{"formula": "Ni1 O4 W1 (001)", "sg": "P2_1/c", "case": "t_film = 7.5 Å", "xc": "PBEsol", "remark": "doubtful: the cell's symmetry or starting geometry may have kept it from a lower structure", "specific surface energy [J/m^2]": 1.14}
{"formula": "Ta3W2Mo", "sg": "Pm", "case": "neutral Ta vacancy (next to 4 Mo, 4 Ta and 6 W), 36-atom cell", "xc": "HSE06", "average DOS within approximately ±0.4 eV of the Fermi level [states/eV per atom]": 0.637}
{"formula": "BaAuSn", "sg": "P63/mmc", "case": "(11-20) surface, 9.4 Å film", "xc": "HSE06", "remark": "doubtful: it includes the strain energy of another functional's geometry", "specific surface energy [J/m^2]": 0.66}
{"formula": "NiAgAl3", "sg": "I4mm", "case": "Zn substituting for Al (next to 4 Ag and 8 Al), 1 in 15", "xc": "HSE06", "average DOS within approximately ±0.4 eV of the Fermi level [states/eV per atom]": 0.311}
{"formula": "Cu1 Nb2 O6", "sg": "P-1", "xc": "HSE06", "remark": "not the ground state", "volume per atom [Å³ per atom]": 12.5, "experiment": "Cu1 Nb2 O6 (Pbcn): volume 11.26 Å³/atom (diffraction)"}
{"formula": "Cr1 Mn1 Ti1 V1 (110)", "sg": "P4mm", "case": "t_film = 10.2 Å", "xc": "r2SCAN", "remark": "doubtful: the cells may be in different spin or electronic states, so their differences needn't come from the stated change", "work function Φ [eV]": 4.62}
{"formula": "Ga1 In1 N2", "sg": "Amm2", "case": "neutral V_{N} (site 4 of 5), 32-site supercell", "xc": "r2SCAN", "theoretical widest DOS gap near the Fermi level EF [eV]": 1.501, "theoretical ε(lowest unoccupied) − ε(highest occupied) [eV]": 0.000, "experiment": "In0.5Ga0.5N (alloy, wurtzite, P63mc): band gap 1.75 eV (film, 295 K, optical absorption)"}
{"formula": "In8 S1 Se3 Te4", "sg": "P3m1", "xc": "RS-DDH", "theoretical widest DOS gap near the Fermi level EF [eV]": 0.747, "theoretical ε(lowest unoccupied) − ε(highest occupied) [eV]": 0.747}